Simulation summary

When VCo₂O₄ (I4₁/amd) is calculated with r²SCAN+rVV10, the average volume per atom is 10.1 A^3/atom.
We ran HSE06 on TcReTe₄ (P1̄) and found that its computed smallest direct band-gap energy Eg,dir is 0.93 eV.
We ran HSE06 on In₅AgPo₈ (P4̄2m) and found that its computed band gap is 0.30 eV.
When Na2Ti5O8N2 (Cm) is calculated with r²SCAN+rVV10, the average volume per atom is 12.1 A^3/atom.
We ran r²SCANh on MoNaCsO₄ (P3) and found that its computed band gap is 5.94 eV.
We ran r²SCAN on GdFe3B2 (P6/mmm) and found that its bulk modulus is 166 GPa.
We ran r²SCAN on CsLiF2 (C2/c) and found that its average volume per atom is 17.8 A^3/atom. In the lab, CsLiF2 (C2/c) shows a volume of 17.88 Å³/atom (diffraction).
When Ti2MnSi2 (Immm) is calculated with r²SCAN, the enthalpy of formation is -0.67 eV atom⁻¹.
When Pd₄K₂As₂F (R3̄m) is calculated with r²SCAN, the enthalpy of formation is -0.94 eV atom⁻¹.
We ran HSE06 on Sr₈K₂O₉ (R3̄m) and found that its computed band gap is 1.35 eV.
We ran r²SCAN on ReCr₃B₂ (Fdd2) and found that its enthalpy of formation is -0.26 eV atom⁻¹.
When zinc hexafluorogermanate (ZnGeF₆) (R3̄) is calculated with HSE06, the average volume per atom is 12.6 A^3/atom.
When La2FeAs4 (Fmm2) is calculated with r²SCAN, the enthalpy of formation is -1.00 eV atom⁻¹.
When Al₂Pd₆B (P6̄2m) is calculated with r²SCAN, the bulk modulus is 182 GPa.
When iron(II) oxide (FeO) (Ama2) is calculated with r²SCAN+U, the maximum local moment m_max is 3.31 μ_B, the magnetisation μ0M is 0.00 T and the E(lowest non-FM order) − E(FM) is -71.1 meV per magnetic atom. Measurements on FeO (Fm-3m) find an ordered moment of 4.03 μB (for Fe, for the composition Fe₀.₉₉O, at 8 K, by neutron diffraction, on a powder).
When Na2Ca8Pb3Bi2 (I4/mmm) is calculated with GGA-PBE, the magnetization M is 0.00 Bohr magnetons per atom.
When TiCrO₄ (Cmmm) is calculated with r²SCAN+U, the magnetization M is 0.33 Bohr magnetons per atom.
When MnK₂O₂ (Ibam) (ion: K, by: vacancy, directions: 1) is calculated with r²SCAN (on a learned potential's structures, which DFT didn't relax again where its forces were small, with any size correction from that potential's own relaxations), the migration energy for vacancy-mediated K diffusion along the most favorable pathway is 0.01 eV.
When NiMn2F6 (P-1) is calculated with r²SCAN+U, the computed band gap is 3.30 eV.
We ran GGA-PBE on cubic Laves phase lanthanum dialuminide (Fd3̄m) and found that its average volume per atom is 22.5 A^3/atom.
We ran r²SCAN+rVV10 on ScMnSb₂O₆ (P1) (remark: the magnetic order is undecided) and found that its maximum local moment m_max is 3.25 μ_B, its magnetisation μ0M is 0.30 T and its E(lowest non-FM order) − E(FM) is 0.0 meV per magnetic atom.
When MgBeS₂O₈ (C2) is calculated with r²SCAN, the magnetization M is 0.00 Bohr magnetons per atom.
When Sc₂NaRbO₄ (C2/m) is calculated with HSE06, the computed band gap is 5.15 eV.
When InCl (P63/mmc) is calculated with GGA-PBE, the computed smallest direct band-gap energy Eg,dir is 2.59 eV.